Calculated properties

| Compound | Space group | Theory | Remark | Result | observed |
|---|---|---|---|---|---|
| YNiAl3 | Pnma | PET-OMat-S (machine-learned potential) | - | enthalpy of formation -0.60 eV per atom | formation enthalpy -299 kJ/mol, or -0.6198 eV/atom (high-temperature direct synthesis calorimetry) |
| triclinic Mg4ZrTiO8 | P-1, no. 2 | TM | doubtful | electron effective mass 3.17 mₑ | - |